First-principles data

HSE06@PBE gives the (10-10) ordered Ge0.75Si0.25 surface (P63mc, hexagonal) (film thickness: 3.5 Å, termination: H) an electron affinity of 2.97 eV.
PET-OMat-S (machine-learned potential) predicts that the (11-20) surface of ScAlN2 (R3m) (6.5 Å film) has a surface energy of 1.42 J/m2.
PBEsol gives the Al_{Si} defect in hafnium(IV) silicate (F-43m, cubic) (1 out of 4) a net spin moment of the cell of 1 μB and a largest spin moment on one atom of 0.086 μB.
PBE predicts that the In_{Si} defect (10-fold site) in CoNiSi4 (R-3m, rhombohedral) (1 out of 16) has a lattice constant a of 3.851 Å, a lattice constant c of 18.86 Å, a mean distance from the doped site to its 10 nearest neighbours of 2.640 Å and a change in volume per atom of 3.672 %.
Experiment gives Cr (Im-3m) a volume of 11.99 Å³/atom (diffraction). MEAM (force field) predicts that Cr (Im-3m) has a volume of 12.0 Å³/atom.
LDA predicts that the (110) TiSnS4 surface (Imma, orthorhombic) (thickness t = 5.0 Å) has an ionization potential of 6.20 eV.
PBE gives the (001) surface of GeSiO4 (P21/c) (4.7 Å film) an ionization potential of 8.19 eV.
PBE+D3(BJ) predicts that ordered In0.75Ga0.25Se0.75S0.25 (P3m1, trigonal) has a lattice constant a of 3.920 Å and a lattice constant c of 16.42 Å.
Experiment gives bulk ZnSnO3 (R-3) an optical gap of 3.7 eV (at an unstated temperature, by optical absorption). HSE06@PBE predicts that the (0001) ilmenite-type zinc tin trioxide surface (thickness t = 9.5 Å) has a computed smallest direct gap of 3.585 eV.
PBE gives the Pb_{In} defect in InGaAlSb3 (P3m1, trigonal) (1 in every 4, with +1% equibiaxial strain parallel to (0001) in the ordered crystal's frame) a lattice constant a of 4.548 Å, a lattice constant c of 11.06 Å, a mean distance from the doped site to its 4 nearest neighbours of 2.956 Å and a change in volume per atom of 0.867 %.
PBEsol predicts that a two-dimensional structure of HfSn3S8 has a mean distance to the nearest neighbour of 2.555 Å, a height between the outermost atoms of 2.951 Å, a lattice constant a of 7.277 Å and a mean distance from S to its 3 nearest neighbours of 2.565 Å.
PBEsol predicts that a two-dimensional structure of Pt3Se5S has a lattice constant a of 6.353 Å, a lattice constant b of 11.01 Å, a mean distance to the nearest neighbour of 2.451 Å, a height between the outermost atoms of 2.623 Å and a mean distance from S to its 3 nearest neighbours of 2.395 Å.
PBE+D3(BJ) gives a two-dimensional structure of ordered Ta0.5Nb0.5S2 (P2/m, monoclinic) (number of layers: 1) a work function of 5.27 eV.
PBE+D3(BJ) predicts that a neutral Se vacancy in tetradymite-type Sb2SeTe2 (R-3m) (35-atom cell) has a mean outward shift of the defect site's first shell of neighbours of -0.116 Å and a largest shift of a host atom of 0.117 Å.
LDA gives a two-dimensional structure of SnPtSe4 (biaxially strained in-plane by -2%) an electron affinity of 4.79 eV.
PBEsol predicts that the (001) surface of HAlO2 (Pa-3) (11.9 Å film) has an ionization potential of 7.02 eV.
PBE0@PBE predicts that KInTe2 (I4/mcm, tetragonal) has a computed widest gap near the Fermi level of 2.503 eV and a computed gap between filled and empty levels of 2.503 eV.
r2SCAN gives F substituting for O (3-fold site) in BaCaTi2O6 (Amm2) (1 in 18) a computed widest gap near the Fermi level of 2.394 eV and a computed gap between filled and empty levels of 0.000 eV.
rVV10 predicts that the Sb_{Te} defect (next to 3 Mo) in ordered W0.5Mo0.5Te2 (P-6m2, hexagonal) (1 out of 16) has a lattice constant a of 3.605 Å, a lattice constant c of 14.05 Å, a mean distance from the doped site to its 3 nearest neighbours of 2.795 Å and a change in volume per atom of -0.786 %.
r²SCAN+rVV10 predicts that the Zr_{Y} defect in fergusonite yttrium orthotantalate (C2/c, monoclinic) (1 out of 4) (remark: doubtful: differences from other cells or methods may come from unequal k-meshes, smearings or other settings) has a largest spin moment on one atom of 0.264 μB.
GW (G₀W₀@PBE) gives Al3BN4 (P-43m, cubic) a computed band gap of 4.63 eV.
RPBE predicts that the (010) orthorhombic silver aluminium oxide surface (thickness t = 6.9 Å) has an electron affinity of 4.70 eV.
PET-OMAD-S (machine-learned potential) gives the (110) TiMoSi4 surface (F222, orthorhombic) (thickness t = 8.2 Å) a surface energy of 2.52 J/m2.
PBEsol gives ordered Ta0.5Nb1.5VC3 (C2/m, monoclinic) a formation energy of -0.57 eV/atom.